DFT results

Task: estimate the r2SCAN+rVV10 result for CaAl2Cl8 (space group I41/acd) (remark: without LO-TO splitting).
Answer: highest Γ-point phonon frequency 556 cm-1

Q: What does r2SCAN+U give for BaMo2O3(PO4)(P2O7) (space group Cc) (remark: without LO-TO splitting)?
A: The highest Γ-point phonon frequency is 1204 cm-1.

Q: What does r2SCAN give for RbY(TeO3)2 (space group Pnma) (remark: without LO-TO splitting)?
A: The highest Γ-point phonon frequency is 810 cm-1.

Q: What does r2SCAN+rVV10 give for In2SiSeS2 (space group P-1) (remark: without LO-TO splitting)?
A: The highest Γ-point phonon frequency is 549 cm-1.

Task: estimate the r2SCAN result for LuTa3O9 (space group P21/m) (remark: has imaginary modes; without LO-TO splitting).
Answer: highest Γ-point phonon frequency 960 cm-1

Q: What does r2SCAN+U give for SrMn(AsO4)2 (space group C2/m) (remark: without LO-TO splitting)?
A: The highest Γ-point phonon frequency is 922 cm-1.

Q: What does r2SCAN give for KAlAs2O7 (space group P-1) (remark: without LO-TO splitting)?
A: The highest Γ-point phonon frequency is 996 cm-1.

Task: estimate the r2SCAN result for K2SnO2 (space group P212121) (remark: without LO-TO splitting).
Answer: highest Γ-point phonon frequency 619 cm-1

Q: What does r2SCAN+rVV10 give for Mg2Al2Se3S2 (space group P-3m1) (remark: without LO-TO splitting)?
A: The highest Γ-point phonon frequency is 577 cm-1.

Task: estimate the r2SCAN result for Sc4InN3 (space group P63/mmc) (remark: without LO-TO splitting).
Answer: highest Γ-point phonon frequency 586 cm-1

Q: What does r2SCAN+rVV10 give for indium sulfide (In2S3) (space group Cm) (remark: without LO-TO splitting)?
A: The highest Γ-point phonon frequency is 298 cm-1.
As measured, In2S3 (beta, I41/amd) has a highest zone-centre phonon of 368 cm⁻¹ (300 K, Raman).

Q: What does r2SCAN give for BaBiO2(NO3) (space group Cm) (remark: without LO-TO splitting)?
A: The highest Γ-point phonon frequency is 1419 cm-1.

Task: estimate the r2SCAN result for SrSbF5 (space group Pbcm) (remark: without LO-TO splitting).
Answer: highest Γ-point phonon frequency 541 cm-1

Q: What does r2SCAN+rVV10 give for CuAsS2 (space group Pnma) (remark: without LO-TO splitting)?
A: The highest Γ-point phonon frequency is 377 cm-1.

Q: What does r2SCAN give for BaZr2F10 (space group C2/c) (remark: without LO-TO splitting)?
A: The highest Γ-point phonon frequency is 609 cm-1.

Q: What does r2SCAN+rVV10 give for Ba2OS (space group Pmn21) (remark: without LO-TO splitting)?
A: The highest Γ-point phonon frequency is 300 cm-1.

Task: estimate the r2SCAN+U result for vanadium dioxide (VO2) (space group C2/m) (remark: without LO-TO splitting).
Answer: highest Γ-point phonon frequency 714 cm-1
In experiments on VO2 (low-temperature phase, P21/c), the highest zone-centre phonon is 710 cm⁻¹ (infrared-active, E perpendicular to a_m, infrared spectroscopy).

Q: What does r2SCAN give for SrSiP2 (space group C2/c) (remark: has imaginary modes; without LO-TO splitting)?
A: The highest Γ-point phonon frequency is 516 cm-1.

Q: What does r2SCAN give for PbGa2O4 (space group Ama2) (remark: without LO-TO splitting)?
A: The highest Γ-point phonon frequency is 783 cm-1.

Task: estimate the r2SCAN+rVV10 result for Ba2AgBi (space group Fm-3m) (remark: without LO-TO splitting).
Answer: highest Γ-point phonon frequency 85 cm-1

Task: estimate the r2SCAN result for ordered Na1.5Li1.5InF6 (space group Ia-3d) (remark: without LO-TO splitting).
Answer: highest Γ-point phonon frequency 599 cm-1

Task: estimate the r2SCAN+U result for La4CoO8 (space group C2/c) (remark: has imaginary modes; without LO-TO splitting).
Answer: highest Γ-point phonon frequency 666 cm-1

Task: estimate the r2SCAN result for lithium titanyl arsenate (LiTiO(AsO4)) (space group Pnma) (remark: without LO-TO splitting).
Answer: highest Γ-point phonon frequency 973 cm-1

Q: What does r2SCAN+U give for LaCoIrO6 (space group P312) (remark: without LO-TO splitting)?
A: The highest Γ-point phonon frequency is 740 cm-1.

Q: What does r2SCAN give for low-temperature libethenite (copper hydroxyphosphate) (remark: without LO-TO splitting)?
A: The highest Γ-point phonon frequency is 3621 cm-1.
Measurements on Cu2(PO4)(OH) (Pnnm) find a highest zone-centre phonon of 3470 cm⁻¹ (powder, FTIR transmission).

Task: estimate the r2SCAN result for rubidium chlorate (RbClO3) (space group R3m) (remark: without LO-TO splitting).
Answer: highest Γ-point phonon frequency 945 cm-1

Q: What does r2SCAN give for pentacopper silicide (Cu5Si) (space group Cmmm) (remark: without LO-TO splitting)?
A: The highest Γ-point phonon frequency is 282 cm-1.

Task: estimate the r2SCAN result for MgVAsO6 (space group P-31c) (remark: has imaginary modes; without LO-TO splitting).
Answer: highest Γ-point phonon frequency 749 cm-1

Q: What does r2SCAN give for cubic CaTiO3 (space group Pm-3m) (remark: has imaginary modes; without LO-TO splitting)?
A: The highest Γ-point phonon frequency is 589 cm-1.

Q: What does r2SCAN+rVV10 give for CrNb2S6 (space group C2/m) (remark: without LO-TO splitting)?
A: The highest Γ-point phonon frequency is 403 cm-1.

Q: What does r2SCAN give for Tb3Mn2C6 (space group P63/m) (remark: without LO-TO splitting)?
A: The highest Γ-point phonon frequency is 1360 cm-1.

Q: What does r2SCAN+U+rVV10 give for Mn(H2PO4)2·2H2O (space group P21/c) (remark: without LO-TO splitting)?
A: The highest Γ-point phonon frequency is 3386 cm-1.